With HSE, we obtain for I at the Te position (next to 3 Ca and 3 Sr) in trigonal SrCa₂Te₃ (P3̄m1) (1 in every 12 substituted) a calculated largest energy gap near the Fermi level of 2.330 eV and a calculated electronic gap between occupied and empty levels of 0.000 eV.
With HSE, we obtain for trigonal In₂GaN₃ (P31m) a calculated largest energy gap near the Fermi level of 1.210 eV and a calculated electronic gap between occupied and empty levels of 1.210 eV.
With HSE, we obtain for Li at the Cd position in monoclinic ordered Cd₀.₂Zn₀.₈Te (Cm) (1 in every 5 substituted) (remark: doubtful: the k-mesh, or the interpolation on it, may be too coarse) a calculated largest energy gap near the Fermi level of 2.048 eV.
Calculations on Cu at the Mg position in tetragonal MgC₂ (magnesium acetylide) (P4₂/mnm) (1 in every 16 substituted) with BLYP (remark: doubtful) yield a calculated largest energy gap near the Fermi level of 1.325 eV.
Calculations on Sc at the Cd position in tetragonal CdAs₂ (cadmium diarsenide) (I4₁22) (1 in every 8 substituted) with optPBE-vdW yield a calculated largest energy gap near the Fermi level of 0.308 eV and a calculated electronic gap between occupied and empty levels of 0.000 eV. As measured, undoped CdAs2 (I4122) has a band gap of 1.0 eV (approximate value, crystalline).
Calculations on a neutral Zn interstitial in Zn2SnSe4 (P-42m) (28-atom cell) with r²SCAN yield a calculated largest energy gap near the Fermi level of 0.376 eV and a calculated electronic gap between occupied and empty levels of 0.000 eV.
With evGW0@r2SCAN, we obtain for Zn substituting for Cd in CdAlSbTe (R3m) (1 in 7) a calculated largest energy gap near the Fermi level of 1.915 eV and a calculated electronic gap between occupied and empty levels of 1.915 eV.
With HLE17, we obtain for a neutral As antisite on the P site in orthorhombic In₂Ga₂PAs₃ (Fmm2) (calculated in a cell of 32 atoms) a calculated largest energy gap near the Fermi level of 0.239 eV and a calculated electronic gap between occupied and empty levels of 0.239 eV.
With OFR2, we obtain for Hg at the Ga position in monoclinic GaAl₂Sb₃ (Cc) (1 in every 6 substituted) a calculated largest energy gap near the Fermi level of 0.890 eV and a calculated electronic gap between occupied and empty levels of 0.000 eV.
Calculations on CaMnSi2O6 (C2/c) with r2SCAN+rVV10 (remark: not the ground state) yield a calculated largest energy gap near the Fermi level of 2.715 eV and a calculated electronic gap between occupied and empty levels of 2.715 eV.
With HSE, we obtain for a neutral Se vacancy (site 2 of 2) in monoclinic AuGaSe₂ (Cc) (calculated in a cell of 32 atoms) a calculated largest energy gap near the Fermi level of 1.376 eV and a calculated electronic gap between occupied and empty levels of 1.376 eV.
With HSE, we obtain for W at the Hf position in tetragonal hafnium dioxide (1 in every 16 substituted) a calculated largest energy gap near the Fermi level of 3.143 eV, a calculated electronic gap between occupied and empty levels of 3.143 eV and a net spin magnetisation per cell of 2 μ_B. Measurements on undoped HfO2 (phase not stated) find a band gap of 6.0 eV.
Calculations on the neutral Hg self-interstitial in orthorhombic Mg₂HgZn₂Te₅ (Imm2) (calculated in a cell of 30 atoms) with DD-r2SCANH yield a calculated largest energy gap near the Fermi level of 1.739 eV and a calculated electronic gap between occupied and empty levels of 1.739 eV.
Calculations on the neutral P self-interstitial in monoclinic CaGeP₂O₈ (C2/c) (calculated in a cell of 48 atoms) with HSE (remark: doubtful) yield a calculated largest energy gap near the Fermi level of 1.933 eV.
Calculations on Mo at the Hf position in Th3P4-type hafnium(IV) nitride (1 in every 12 substituted) with TPSSh (remark: doubtful) yield a calculated largest energy gap near the Fermi level of 0.488 eV. As measured, undoped Hf3N4 (I-43d) has a band gap of 1.8 eV (at an unstated temperature, by x-ray absorption and emission).
With LC-ωPBE, we obtain for Ag substituting for Cu (site 2 of 2) in CuTa2O6 (Immm) (1 in 4) (remark: doubtful) a calculated largest energy gap near the Fermi level of 7.157 eV. Experimentally, undoped CuTa2O6 (phase not stated) has a band gap of 2.4 eV (approximate).
Calculations on rhombohedral Ag₃TiF₇ (R3m) with HSE yield a calculated largest energy gap near the Fermi level of 3.651 eV and a calculated electronic gap between occupied and empty levels of 3.651 eV.
Calculations on a neutral Sb vacancy in tetragonal BaMg₂Sb₂ (I4/mmm) (calculated in a cell of 45 atoms) with HSE yield a calculated largest energy gap near the Fermi level of 0.653 eV, a net spin magnetisation per cell of 1 μ_B and a maximum local spin moment of 0.062 μ_B.
With HSE, we obtain for Bi at the Nb position in wolframite-type scandium niobate (P2/c) (1 in every 4 substituted) a calculated largest energy gap near the Fermi level of 4.007 eV and a calculated electronic gap between occupied and empty levels of 4.007 eV. Experimentally, undoped ScNbO4 (monoclinic wolframite-type, P2/c) has a band gap of 4.8 eV (powder, UV-vis diffuse reflectance).
With HSE, we obtain for orthorhombic ZrSnS₄ (Pmn2₁) a calculated largest energy gap near the Fermi level of 0.923 eV and a calculated electronic gap between occupied and empty levels of 0.923 eV.
With TASK, we obtain for a neutral Sr antisite on the Pb site in trigonal SrPb₂Te₃ (P3̄m1) (calculated in a cell of 24 atoms) a calculated largest energy gap near the Fermi level of 2.447 eV and a calculated electronic gap between occupied and empty levels of 2.447 eV.
With r2SCAN+rVV10, we obtain for P at the O position (site 2 of 4) in monoclinic Ti₃SnO₈ (P2) (1 in every 16 substituted) a calculated largest energy gap near the Fermi level of 1.134 eV and a calculated electronic gap between occupied and empty levels of 0.000 eV.
With HSE, we obtain for Mo at the Sn position in stannite-type CZTSe (1 in every 5 substituted) a calculated largest energy gap near the Fermi level of 0.941 eV, a calculated electronic gap between occupied and empty levels of 0.941 eV, a net spin magnetisation per cell of 2 μ_B and a maximum local spin moment of 1.550 μ_B. In experiments on undoped Cu2ZnSnSe4 (kesterite, I-4), the band gap is 1.05 eV (300 K, direct).
Calculations on S at the O position (site 4 of 4) in haradaite (SrVSi₂O₇) (1 in every 28 substituted) with HSE12s yield a calculated largest energy gap near the Fermi level of 4.975 eV, a calculated electronic gap between occupied and empty levels of 4.975 eV, a net spin magnetisation per cell of 4 μ_B and a maximum local spin moment of 0.818 μ_B.
Calculations on In substituting for Ca in LiCaAlN2 (P21/c) (1 in 8) with r²SCAN yield a calculated largest energy gap near the Fermi level of 1.584 eV and a calculated electronic gap between occupied and empty levels of 0.258 eV.
With PBEsol0, we obtain for S at the O position (6-fold site) in hexagonal perovskite Ba₃LaRu₂O₉ (1 in every 18 substituted) (remark: doubtful: the cell isn't fully relaxed) a calculated largest energy gap near the Fermi level of 1.232 eV, a calculated electronic gap between occupied and empty levels of 1.232 eV, a net spin magnetisation per cell of 6 μ_B and a maximum local spin moment of 0.890 μ_B.
Calculations on Cl substituting for Se in zinc-blende MgSe (F-43m) (1 in 27) with HSE yield a calculated largest energy gap near the Fermi level of 3.443 eV and a calculated electronic gap between occupied and empty levels of 0.000 eV. Experiment gives undoped MgSe (zinc blende, F-43m) a band gap of 4.05 eV (300 K).
With GGA-PBEsol, we obtain for In substituting for Tl (site 1 of 2) in FrTlCl3 (R-3) (1 in 6) a calculated largest energy gap near the Fermi level of 1.155 eV and a calculated electronic gap between occupied and empty levels of 1.155 eV.
With DD-r2SCANH, we obtain for Sr at the K position in triclinic K₂B₂S₇ (P1̄) (1 in every 8 substituted) a calculated largest energy gap near the Fermi level of 2.743 eV, a calculated electronic gap between occupied and empty levels of 2.743 eV, a net spin magnetisation per cell of 1 μ_B and a maximum local spin moment of 0.263 μ_B.
Calculations on Ga at the Ti position (site 2 of 2) in n = 3 Ruddlesden–Popper Sr₄Ti₃O₁₀ (8.33% Ga doping) with GGA-PBEsol yield a calculated largest energy gap near the Fermi level of 1.901 eV and a calculated electronic gap between occupied and empty levels of 0.000 eV. As measured, Sr4Ti3O10 (I4/mmm) has a band gap of 3.39 eV (film, 49.3 nm, in the basal plane, ellipsometry and reflectivity).
Calculations on Hg at the Li position (site 3 of 4) in rhombohedral Li₄CuCl₅ (R3m) (1 in every 16 substituted) with HSE yield a calculated largest energy gap near the Fermi level of 2.207 eV, a calculated electronic gap between occupied and empty levels of 0.776 eV, a net spin magnetisation per cell of 1 μ_B and a maximum local spin moment of 0.234 μ_B.
Calculations on a neutral P-on-In antisite (site 4 of 4) in In7NP6 (Imm2) (28-atom cell) with HSE yield a calculated largest energy gap near the Fermi level of 0.858 eV and a calculated electronic gap between occupied and empty levels of 0.858 eV.